First-principles data

Task: estimate the HSE06@PBE result for SiGe5N8 (space group Pm).
Answer: calculated direct gap Eg,dir 3.577 eV

Q: What does PBEsol give for GeSi₁₁C₂ (space group R3m)?
A: The unit-cell edge length a is 3.631 angstrom, the c-axis length is 63.54 angstrom, the mass per unit volume is 2.784 g/cm3, the average nearest-neighbor distance ⟨dNN⟩ is 2.162 angstrom, the shortest center-to-vertex distance in the Ge coordination polyhedron is 2.305 angstrom and the longest Ge bond length in the first coordination shell is 2.376 angstrom.

Q: What does PBEsol give for Au₃In₃N₂Bi₂ (space group P4mm)?
A: The mass per unit volume is 11.14 g/cm3, the average nearest-neighbor distance ⟨dNN⟩ is 2.402 angstrom, the unit-cell edge length a is 4.366 angstrom, the c-axis length is 10.80 angstrom and the mean distance d_avg of the 2 nearest atoms from the Au site is 2.171 angstrom.

Q: What does PET-OMat-S (machine-learned potential) give for CoCu (space group C2/m)?
A: The volume is 11.4 Å3/atom.

Q: What does PBEsol give for GaAl3Sb2As2 (space group Pm) (-1% uniaxial strain along [010])?
A: The volume is 25.7 Å3/atom.

Q: What does HSE03 give for AgCuSc2S4 (space group I-4)?
A: The calculated direct gap Eg,dir is 2.483 eV.

Task: estimate the PBEsol result for CuCo2Ni (space group R-3m).
Answer: total magnetic moment per atom 0.98 μB per atom

In the lab, unstrained SiO2 (P41212) shows a volume of 14.27 Å³/atom (296 K, diffraction).
Task: estimate the PET-OMat-S (machine-learned potential) result for alpha-cristobalite SiO₂ (space group P4₁2₁2) ((100) in-plane biaxial strain of -1%).
Answer: volume 15.0 Å3/atom

Q: What does PBE+D4 give for AlB₃N₄ (space group Imm2)?
A: The calculated band gap Eg is 2.26 eV.

Task: estimate the PBE result for cubic perovskite BaZrO₃ ((110) in-plane biaxial strain of +2.4%).
Answer: E_strain 15.03 meV per atom and avg. in-plane stress (+ = tension) 6.500 GPa

Q: What does HSE06@PBE give for CaPbHf₂O₆ (space group Pmm2)?
A: The calculated direct gap Eg,dir is 4.709 eV.

Q: What does HSE03 give for Ca₂SbTaO₆ (space group I4/m) (at 2 GPa)?
A: The calculated direct gap Eg,dir is 2.373 eV.

Q: What does PBE give for YSc₂Al₂N₅ (space group R-3m)?
A: The mass per unit volume is 4.602 g/cm3, the average nearest-neighbor distance ⟨dNN⟩ is 2.191 angstrom, the unit-cell edge length a is 3.151 angstrom, the c-axis length is 38.13 angstrom and the mean distance d_avg of the 6 nearest atoms from the Al site is 2.140 angstrom.

Q: What does r²SCAN give for Ga₆AlP₂As₅ (space group R3m) (under uniaxial strain of -1% in the [0001] direction)?
A: The volume is 21.9 Å3/atom.

Q: What does PBE give for a freestanding sheet of HfSnS₂Se₂ (in-plane uniaxial ε = -3%, ⊥ shortest lattice translation)?
A: The calculated band gap Eg is 0.00 eV.

Task: estimate the PBE result for InAlAsP (space group P3m1).
Answer: calculated direct gap Eg,dir 1.043 eV

Task: estimate the CHGNet 0.3.0 (machine-learned potential) result for Sc₂O₂Se (space group I4/mmm) (at 6 GPa).
Answer: volume 13.9 Å3/atom

When GeTe (R3m) at ambient pressure is measured, the optical gap is 0.5 eV.
Task: estimate the PBE result for rhombohedral GeTe (at 1 GPa).
Answer: calculated band gap Eg 0.50 eV

Q: What does PBE+D3(BJ) give for Mo3VS7Se (space group Cm) (+3.38% shear strain between [001] and [010]) (remark: doubtful)?
A: The average DOS within approximately ±0.4 eV of the Fermi level is 0.258 states/eV per atom.

Q: What does PET-OMat-S (machine-learned potential) give for In₂GaAlS₆ (space group R3) (R3 ordering, 12% unlike pairs)?
A: The E_form is -0.62 eV/atom.

Q: What does LDA give for VNbCN (space group P3m1)?
A: The volume is 9.4 Å3/atom.

Q: What does PBEsol give for rock-salt LiCl (space group Fm-3m) ((110) in-plane biaxial strain of +1%)?
A: The E_strain is 0.577 meV per atom and the avg. in-plane stress (+ = tension) is 0.736 GPa.

Q: What does r²SCAN give for PtNi₃Sn₄ (space group R3m)?
A: The average DOS within approximately ±0.2 eV of the Fermi level is 0.368 states/eV per atom.

Q: What does PBE give for Ta2O5 (space group Pmm2) (-3% biaxial strain in the (001) plane, other dimensions held)?
A: The me* is 0.58 m₀.

Task: estimate the SCAN result for Ru₄HfZrSi₄ (space group P4/mmm).
Answer: average DOS within approximately ±0.2 eV of the Fermi level 0.336 states/eV per atom

Q: What does SevenNet-l3i5 (machine-learned potential) give for Sr₂NiReO₆ (space group Fm-3m)?
A: The elastic constant C11 is 132.8 GPa, the elastic constant C12 is 145.9 GPa and the elastic constant C44 is 49.22 GPa.

Q: What does CHGNet 0.3.0 (machine-learned potential) give for Ag6AlBi (space group Pmm2) (-0.75% uniaxial strain along [010])?
A: The volume is 19.5 Å3/atom.

Task: estimate the PBE result for SrRu₂FeSn₆ (space group Cmcm).
Answer: total magnetic moment per atom 0.12 μB per atom

Q: What does HSE06@PBE give for a freestanding sheet of ZrSn₃S₈?
A: The calculated direct gap Eg,dir is 2.156 eV.

Task: estimate the PBE result for PtNi₅ (space group P-3m1).
Answer: total magnetic moment per atom 0.58 μB per atom

Q: What does MACE-MPA-0 (machine-learned potential) give for Zn₂SnGeO₆ (space group R3) ((0001) in-plane biaxial strain of +0.8%)?
A: The volume is 10.9 Å3/atom.

Q: What does PBE give for TiVGeSi3 (space group C2) (+1.6% uniaxial strain along [001], other dimensions held)?
A: The average DOS within approximately ±0.2 eV of the Fermi level is 0.354 states/eV per atom, the E_strain is 3.833 meV per atom and the axial stress under uniaxial loading (tensile positive) is 5.407 GPa.